Simulation summary

| Crystal | Symmetry | Case | experiment | Method | Remark | Result |
|---|---|---|---|---|---|---|
| Ti2Co2Al | Immm, No. 71 | - | - | SevenNet-0 (machine-learned potential) | - | formation energy per atom -0.53 eV atom⁻¹ |
| Mg2CdGeSe4 | Cm, No. 8 | - | - | DFT (r2SCAN) | - | average DOS within approximately ±0.2 eV of the Fermi level 0.021 states/eV per atom |
| Ta2W6NbMo | Amm2 | - | - | MACE-MPA-0 (machine-learned potential) | - | volume per atom 16.6 A^3/atom |
| CaB4O7 (calcium tetraborate) | Cmcm, No. 63 | - | - | DFT (r2SCAN) | - | lattice parameter a 11.04 Å; cell parameter along the b axis 6.921 Å; c-axis length 5.212 Å; D_calc 3.258 g/cm³; nearest-neighbor distance averaged over all atoms 1.522 Å; shortest B–neighbor distance in the first coordination shell 1.412 Å |
| La2Ag2Cu | C2/m, No. 12 | - | - | PET-MAD-S 1.6 (machine-learned potential) | - | volume per atom 24.7 A^3/atom |
| CrPt5 | Pm, No. 6 | - | - | DFT-PBEsol | - | average Pt-site bond length (12 nearest neighbors) 2.756 Å |
| CaNbNO2 | I4/mcm, No. 140 | - | - | RPA@r2SCAN | - | formation energy per atom -2.37 eV atom⁻¹ |
| Hf2IrPtCu2Al2 | Pmmm | - | - | PET-MAD-S 1.6 (machine-learned potential) | - | relative energy vs. P-4m2 ordering 115.3 meV per atom |
| MgHg2Zn2S5 | C222_1, No. 20 | - | - | DFT (LDA) | - | CBM effective mass 0.12 m_e |
| In2NbVO8 | P2 | - | - | CHGNet 0.3.0 (machine-learned potential) | - | bulk elastic modulus 123 GPa |
| CdAsP | C2 | - | - | DFT-PBEsol | - | calculated direct band gap 1.104 eV |
| AgGaSe2O8 | C2/m, No. 12 | - | - | DFT (r2SCAN) | doubtful | direction-averaged hole mass m_h (harmonic mean) 4.361 m_e |
| Fe2WCSn | P4/mmm, No. 123 | +2% biaxial strain in (001), no Poisson relaxation | - | r2SCAN+rVV10 | - | average DOS within approximately ±0.2 eV of the Fermi level 0.554 states/eV per atom; spin polarization ratio near the Fermi energy -74.73 %; highest spin moment of any atom 2.294 μ_B; local orbital moment on the most magnetic species 0.087 μ_B; strain energy 15.19 meV per atom; average in-plane stress (tensile positive) 8.734 GPa |
| Rb3NiO2 | P42/mnm | +0.75% uniaxial strain along [110] | - | SevenNet-0 (machine-learned potential) | - | volume per atom 25.3 A^3/atom |
| BaS | Pm-3m | - | BaS (Fm-3m): volume = 32.58 Å³/atom (diffraction) | hybrid DFT (HSE06) | - | volume per atom 27.9 A^3/atom |
| Mn4NiC2As | P-6m2, No. 187 | ε_biax = +1.6% in the (11-20) plane | - | DFT (LDA) | - | net magnetic moment μ 0.95 Bohr magnetons per atom |
| ZrSnS2Se2 | P3m1 | - | - | r2SCAN+D3(BJ) | - | volume per atom 24.3 A^3/atom |
| Mg2RuFeO6 | R3, No. 146 | R3 site ordering, fraction of unlike pairs = 23% | - | HSEsol | doubtful: the run may have ended in a false, metastable or unconverged electronic or spin state | highest spin moment of any atom 4.168 μ_B |
| NaCuBi2O2Se2 | P-4m2, No. 115 | - | - | AM05 | doubtful: it includes the strain energy of another functional's geometry | formation energy per atom -0.73 eV atom⁻¹ |
| HfMo5 | Cmmm, No. 65 | - | - | OFR2 | - | average DOS within approximately ±0.2 eV of the Fermi level 0.475 states/eV per atom |
| Ca3In3Si2TaO14 | P321, No. 150 | - | - | hybrid DFT (HSE06) | - | volume per atom 13.7 A^3/atom |
| In2F3 | C2/m, No. 12 | ε_biax = -0.75% in the (001) plane | - | SevenNet-l3i5 (machine-learned potential) | - | volume per atom 19.5 A^3/atom |
| Ca6SnSiNF | F-43m, No. 216 | - | - | hybrid DFT (HSE06) | - | formation energy per atom -1.21 eV atom⁻¹ |
| AuCoS2 | R-3m, No. 166 | - | - | MACE-MPA-0 (machine-learned potential) | - | formation energy per atom -0.31 eV atom⁻¹ |
| BaSrCdLaTe4 | P2/m, No. 10 | - | - | HISS | - | calculated bandgap energy 0.00 eV |
| C5F2BrI2N | P21/c | - | - | rVV10 | without LO-TO splitting | top zone-centre optical mode 1522 cm⁻¹ |
| Zr2TiSn2Se10 | P3m1 | -1.6% uniaxial strain along [1-100] | - | HSE06+D3 | - | lattice parameter a 3.709 Å; c-axis length 31.56 Å; D_calc 5.501 g/cm³; nearest-neighbor distance averaged over all atoms 2.645 Å; shortest Ti–neighbor distance in the first coordination shell 2.562 Å; d_max from Ti to its first coordination shell 2.598 Å |
| CaPt3B | P4mm, No. 99 | - | - | DFT-PBEsol | - | lowest Γ-point phonon frequency excluding acoustic modes (imaginary reported as negative) 95.70 cm⁻¹ |
| LaZn3O4 | Pm-3n, No. 223 | - | - | SevenNet-0 (machine-learned potential) | - | lowest Γ-point phonon frequency excluding acoustic modes (imaginary reported as negative) 36.53 cm⁻¹ |
| NdBi2O4Cl | P4/mmm, No. 123 | - | - | PBEsol+SOC | - | net magnetic moment μ 0.36 Bohr magnetons per atom |
| Co2Cu2Ni | P-1, No. 2 | P-1 site ordering, fraction of unlike pairs = 61% | - | optPBE-vdW | doubtful: it includes the strain energy of another functional's geometry | relative energy vs. C2/m ordering -2.157 meV per atom |
| Al3B3N5As | Cm, No. 8 | - | - | DFT (LDA) | - | average DOS within approximately ±0.4 eV of the Fermi level 0.085 states/eV per atom |